Simulation summary

Q: What does PET-OMAD-S (machine-learned potential) give for monoclinic InAl5P6 (space group Cm) (-1% axial strain in the [010] direction)?
A: The volume is 21 Å³/atom.

Task: estimate the DFT (LDA) result for Zr3Si3N8 (space group R3) (+2.4% biaxial strain in the (0001) plane).
Answer: calculated smallest direct gap 2.344 eV

Task: estimate the revPBE result for tetragonal BaAl2Te4 (space group I422).
Answer: volume 38 Å³/atom
In experiments on BaAl2Te4 (P4/nbm), the volume is 34.77 Å³/atom (diffraction).

Task: estimate the PET-OMAD-S (machine-learned potential) result for HfTiNb2Si4 (space group Pm) (+0.75% biaxial strain in the (100) plane).
Answer: energy relative to the unstrained cell 1.845 meV/atom and mean in-plane stress, positive in tension 2.509 GPa

Q: What does DFT (LDA) give for tetragonal CuSe (space group P4/nmm)?
A: The density of states within about 0.2 eV of the Fermi level is 0.682 states/eV per atom and the mean Fermi velocity is 4.690 10⁵ m/s.

Task: estimate the SevenNet-l3i5 (machine-learned potential) result for RbLaSn2S6 (space group P4/mmm).
Answer: formation energy -0.9 eV/atom

Q: What does DFT-PBE give for WMoN2Cl2 (space group P-6m2) (at 5 GPa)?
A: The density of states within about 0.2 eV of the Fermi level is 0.670 states/eV per atom.

Q: What does BLYP give for a 2D sheet of VSSe (biaxial strain ε∥ = +1%)?
A: The calculated band gap is 0.2 eV.

Task: estimate the DFT (LDA) result for orthorhombic CrO3 (space group Ama2) (remark: doubtful).
Answer: mean electron effective mass 6.55 m_e

Q: What does DFT-PBEsol give for rhombohedral Y2Sc3In2N7 (space group R3m) (+0.5% (0001) biaxial strain)?
A: The strain normal to the (0001) plane is -0.275 %.

Task: estimate the DFT-PBEsol result for NbWMo5 (space group Fmm2) (-1.6% uniaxial strain along [001]).
Answer: density of states within about 0.2 eV of the Fermi level 0.526 states/eV per atom, energy relative to the unstrained cell 4.049 meV/atom and uniaxial stress, positive in tension -4.643 GPa

Task: estimate the DFT-r2SCAN result for coesite (SiO2) (space group C2/c).
Answer: volume 11 Å³/atom
In experiments on it, the volume is 11.45 Å³/atom (diffraction).

Task: estimate the DFT-r2SCAN result for Mg2HfZrO6 (space group P4/mmm).
Answer: formation energy -2.8 eV/atom

Q: What does PET-OMAD-S (machine-learned potential) give for Ga2AlBN4 (space group Cm)?
A: The volume is 10 Å³/atom.

Q: What does DFT (LDA) give for InGaAlN3 (space group Imm2)?
A: The volume is 10 Å³/atom.

Task: estimate the LAK result for Ca3AsSb (space group Pmm2) (+2% biaxial strain in the (001) plane) (remark: doubtful).
Answer: hole mass (harmonic mean over directions) 1.839 m_e

Task: estimate the DFT-PBE result for rutile GeO2 (space group P42/mnm) (remark: without LO-TO splitting).
Answer: highest zone-center phonon frequency 787 cm-1
Experimentally, it has a highest zone-centre phonon of 873 cm⁻¹ (rutile-type, 300 K, micro-Raman spectroscopy).

Task: estimate the DFT-PBEsol result for In5Al2P2As5 (space group R3m).
Answer: lattice constant a 4.180 Å, lattice constant c 71.75 Å, density 4.885 g/cm³, mean distance to the nearest neighbour 2.534 Å, shortest distance from As to its first shell of neighbours 2.450 Å and longest distance from As to its first shell of neighbours 2.644 Å

Q: What does DFT-PBEsol give for a 2D sheet of HfSnSSe3?
A: The mean distance to the nearest neighbour is 2.610 Å, the height between the outermost atoms is 3.166 Å, the lattice constant a is 3.682 Å, the lattice constant b is 6.592 Å and the mean distance from the Hf site to its 6 nearest neighbours is 2.634 Å.

Task: estimate the PBE0@PBE result for orthorhombic Pb2SnSe4 (space group Ama2) (fixed Pb2SnS4 cell).
Answer: calculated smallest direct gap 2.375 eV

Task: estimate the HSE06@PBE result for trigonal CaMg2Bi2 (space group P-3m1).
Answer: calculated band gap 1.2 eV

Task: estimate the DFT-PBEsol result for Al4AsP3 (space group P-43m).
Answer: lattice constant a 5.519 Å, density 2.724 g/cm³ and mean distance to the nearest neighbour 2.383 Å

Task: estimate the PET-OMAD-S (machine-learned potential) result for hexagonal Lu2Ni12P7 (space group P-6) (+4.5% (0001) biaxial strain).
Answer: energy relative to the unstrained cell 34.08 meV/atom and mean in-plane stress, positive in tension 9.588 GPa

Q: What does DFT-PBEsol give for Mg2AsTe2 (space group P63/mmc) (at 1.5 GPa)?
A: The lattice constant a is 3.922 Å, the lattice constant c is 17.89 Å, the density is 5.279 g/cm³, the mean distance to the nearest neighbour is 2.800 Å, the shortest distance from As to its first shell of neighbours is 2.712 Å and the longest distance from As to its first shell of neighbours is 2.712 Å.